{"formula": "Ru5Ta4Ti", "sg": "P4/mmm", "xc": "vdW-DF2", "density of states within about 0.2 eV of the Fermi level [states/eV per atom]": 1.009}
{"formula": "AuH4Y", "sg": "Cmmm", "xc": "DFT (PBE)", "density of states within about 0.2 eV of the Fermi level [states/eV per atom]": 0.082}
{"formula": "CoGeMn", "sg": "P6_3/mmc", "xc": "DFT (r2SCAN)", "magnetic moment [μB per atom]": 1.4, "observed": "saturation moment per atom = 0.92 μB (Ni2In type)"}
{"formula": "Cu6NiPt", "sg": "P4/mmm", "case": "(001) in-plane biaxial strain of +3%", "xc": "DFT (PBEsol)", "volume [Å³ per atom]": 12}
{"formula": "FeNaO2", "sg": "P4_12_12", "xc": "DFT (LDA)", "magnetic moment [μB per atom]": 0.0, "observed": "FeNaO2 (R-3m): saturation moment per atom = 1.25 μB (in a saturating field, pulsed-field magnetization to 25 T)"}
{"formula": "BaLi4MgSi2", "sg": "Pmm2", "xc": "DFT (r2SCAN)", "volume [Å³ per atom]": 21}
{"formula": "GeIn8O16Si", "sg": "P-1", "case": "pressurized to 2 GPa", "xc": "HSE06@PBE", "calculated smallest direct gap [eV]": 2.817}
{"formula": "HfN5Ti3V", "sg": "Cm", "case": "(100) in-plane biaxial strain of +1%", "xc": "MACE-MPA-0 (machine-learned potential)", "volume [Å³ per atom]": 10}